{"compound": "Ti3TaCo8", "space_group": "R3m", "method": "PBEsol", "remark": "doubtful", "largest spin moment on one atom [μB]": 0.153}
{"compound": "SbMnO3", "space_group": "I4mm, no. 107", "method": "r²SCAN", "largest spin moment on one atom [μB]": 3.516}
{"compound": "La2FeBiO6", "space_group": "R-3, no. 148", "method": "revPBE", "remark": "not the ground state", "largest spin moment on one atom [μB]": 3.942}
{"compound": "Mn2HgS3", "space_group": "Imm2, no. 44", "system": "AFM stacking of FM (001) layers", "method": "PBE", "largest spin moment on one atom [μB]": 4.120, "energy relative to the ferromagnetic start [meV per Mn atom]": -163.4}
{"compound": "KLi2Mn6O12", "space_group": "P-3, no. 147", "method": "r²SCAN", "largest spin moment on one atom [μB]": 3.460}
{"compound": "Na2CoNiF6", "space_group": "C2, no. 5", "method": "PBE+U", "largest spin moment on one atom [μB]": 2.810}
{"compound": "ZnFe2Se4", "space_group": "Fd-3m, no. 227", "system": "moments aligned ferromagnetically", "method": "PBEsol", "largest spin moment on one atom [μB]": 0.953}
{"compound": "Eu9W4Pd", "space_group": "P63/mmc, no. 194", "method": "PBE+U", "largest spin moment on one atom [μB]": 6.910}
{"compound": "Bi2AlFeO6", "space_group": "Cm, no. 8", "system": "lattice fixed to that of Bi2RuFeO6", "method": "RPBE", "largest spin moment on one atom [μB]": 3.640}
{"compound": "TiVO3", "space_group": "R3c, no. 161", "system": "-1% isotropic strain within the (10-10) plane", "method": "PBE", "largest spin moment on one atom [μB]": 1.796, "energy relative to the unstrained cell [meV/atom]": 2.139, "mean in-plane stress, positive in tension [GPa]": -3.075}
{"compound": "Bi2ScFeO6", "space_group": "R3, no. 146", "method": "r²SCAN", "largest spin moment on one atom [μB]": 4.093}
{"compound": "strontium nickel molybdate (Sr2NiMoO6)", "space_group": "I4/m, no. 87", "measured": "ordered moment 1.88 μB (for Ni, at 20 K, by neutron diffraction, on a powder)", "method": "r²SCAN", "largest spin moment on one atom [μB]": 1.670}
{"compound": "CrTiCN", "space_group": "R3m, no. 160", "system": "-1% isotropic strain within the (0001) plane", "method": "optB88-vdW", "remark": "doubtful", "largest spin moment on one atom [μB]": 1.518}
{"compound": "Ba2Mg2CoF10", "space_group": "C2/m, no. 12", "method": "r²SCAN", "largest spin moment on one atom [μB]": 2.770}
{"compound": "EuW2Fe10", "space_group": "Immm, no. 71", "method": "PBE+U", "largest spin moment on one atom [μB]": 6.700}
{"compound": "BaCr4O8", "space_group": "R-3", "method": "PBE+U", "largest spin moment on one atom [μB]": 3.000}
{"compound": "CrGeTe3", "space_group": "R-3", "measured": "ordered moment 3 μB (layered van der Waals crystal, ferromagnetic, single crystal, for Cr, 10 K, magnetization)", "method": "TASK", "largest spin moment on one atom [μB]": 3.299}
{"compound": "EuTiO3", "space_group": "Pm-3m", "system": "+2% uniaxial strain along [110]", "method": "PBE", "largest spin moment on one atom [μB]": 6.497, "energy relative to the unstrained cell [meV/atom]": 3.392, "uniaxial stress, positive in tension [GPa]": 4.699}
{"compound": "cubic rubidium hexafluoromanganate(IV)", "system": "+0.8% isotropic strain within the (111) plane", "method": "optB88-vdW+U", "largest spin moment on one atom [μB]": 2.904}
{"compound": "CaFe2Si2O8", "space_group": "P-3c1, no. 165", "method": "r²SCAN", "largest spin moment on one atom [μB]": 4.070}
{"compound": "manganite (HMnO2)", "method": "PBEsol", "remark": "not the ground state", "largest spin moment on one atom [μB]": 3.672}
{"compound": "mawbyite (H2PbFe2As2O10)", "system": "moments aligned ferromagnetically", "method": "r²SCAN", "largest spin moment on one atom [μB]": 3.953}
{"compound": "Sr2Mn2O5", "space_group": "Pbam", "system": "+1.5% biaxial strain in the (010) plane", "measured": "Sr2Mn2O5 (Pbam): ordered moment 3.44 μB (for Mn, at 20 K, by neutron diffraction, on a powder)", "method": "r²SCAN", "remark": "not the ground state", "largest spin moment on one atom [μB]": 3.649, "energy relative to the unstrained cell [meV/atom]": 3.694, "mean in-plane stress, positive in tension [GPa]": 3.247}
{"compound": "titanium tribromide (TiBr3)", "system": "two-dimensional crystal, uniaxially strained by -1.5% along a shortest lattice vector", "method": "r²SCAN", "largest spin moment on one atom [μB]": 0.866}